Simulation summary

1. MgMnNi2C (#123): GGA-PBEsol (remark: not the ground state; without LO-TO splitting) highest phonon wavenumber at q = 0 (without LO–TO splitting) 634 1/cm
2. K3HCl2 (#164): GAM C13 11.06 GPa, C33 27.12 GPa, C44 11.43 GPa, νH 0.264, longitudinal sound velocity vl (polycrystalline) 3.991 km s⁻¹, speed of sound (shear waves, polycrystal) 2.260 km s⁻¹
3. Ba4LiAg3P4 (#44): HSE06 hybrid DFT calculated density 5.346 g/cm³, average nearest-neighbor distance 2.862 Å, length of lattice vector a 4.504 Å, unit-cell parameter b 17.75 Å, unit-cell edge length c 7.798 Å, average distance from Ag to its 3 nearest neighbors 2.608 Å
4. V2GaC (#160), on the lattice of Ta2GaC: GGA-PBEsol ab-plane ρ × λ 12.06 10⁻¹⁶ Ω m², c-axis resistivity–mean free path product 28.07 10⁻¹⁶ Ω m²
5. YbOCl (R-3m), at 2 GPa: r2SCAN+D3(BJ) length of lattice vector a 3.697 Å, unit-cell edge length c 26.66 Å, calculated density 7.090 g/cm³, average nearest-neighbor distance 2.383 Å, shortest bond length from Cl to its first coordination sphere 2.726 Å, longest Cl–X distance (X = first-shell neighbor) 2.726 Å; vs measured: YbOCl (SmSI type, R-3m) at ambient pressure: a = 3.726 Å
6. Sc4N2SbTe (#187): GGA-PBEsol (remark: doubtful) phonon-induced electrical resistivity in the c direction at room temperature 102.1 μΩ·cm
7. SrCaC4N4S4 (#5): vdW-DF-cx (remark: doubtful: it includes the strain energy of another functional's geometry) enthalpy of formation -0.52 eV atom⁻¹
8. LuCuO2 (#166): GGA-PBEsol (remark: without LO-TO splitting) highest phonon wavenumber at q = 0 (without LO–TO splitting) 684 1/cm
9. Ga3AlSbAs3 (#156): HSE06 hybrid DFT enthalpy of formation -0.41 eV atom⁻¹
10. SrHfV2O8 (C2/m): vdW-DF2 hole effective mass (harmonic mean over directions) 2.262 m0
11. BaRh2GeAs (#107), +3% biaxial strain in the (001) plane, other dimensions held: DFT-LDA near-Fermi-level density of states (DOS, window half-width ≈ 0.2 eV) 0.606 states/eV per atom
12. K3LiO2 (#224): DSH computed energy band gap 4.58 eV
13. LuSc3S4F4 (#107), +0.75% biaxial strain in the (110) plane: HSE06 hybrid DFT computed energy band gap 1.69 eV
14. InSbS2Se (#11): rSCAN (remark: doubtful: it includes the strain energy of another functional's geometry) enthalpy of formation -0.41 eV atom⁻¹
15. Bi4O7 (P-1), +2% biaxial strain in the (001) plane, other dimensions held: GW (G0W0@r2SCAN) computed minimum direct band gap 2.578 eV; vs measured: unstrained Bi4O7 (P-1): band gap = 1.89 eV (optical gap quoted from earlier work)
16. AgCu2Sn2 (#187), on the lattice of PdCu2Sn2: MS2 near-Fermi-level density of states (DOS, window half-width ≈ 0.2 eV) 0.368 states/eV per atom
17. Sr2Hg2PAs (#187): rSCAN (remark: doubtful: it includes the strain energy of another functional's geometry) enthalpy of formation -0.64 eV atom⁻¹
18. wurtzite aluminum antimonide (#186), -0.75% biaxial strain in the (0001) plane: r2SCAN meta-GGA computed minimum direct band gap 1.494 eV; vs measured: unstrained AlSb (zincblende, F-43m): smallest direct gap = 2.22 eV
19. MgCdZn2Se4 (I-42m): BLYP enthalpy of formation -0.96 eV atom⁻¹
20. YSc2S3 (P-3m1): r2SCAN meta-GGA enthalpy of formation -2.19 eV atom⁻¹
21. RbLiZnO2 (#12): r2SCAN meta-GGA average ε∞ 3.310, n_avg (long-wavelength limit, mean over directions) 1.819
22. In3Ga4Sb7 (#160): GGA-PBEsol bulk modulus B 47 GPa
23. BaAl2PtAu (#107): r2SCAN meta-GGA computed energy band gap 0.00 eV
24. Y4AlGa3O12 (P-1): r2SCAN meta-GGA (remark: doubtful) hole effective mass (harmonic mean over directions) 3.088 m0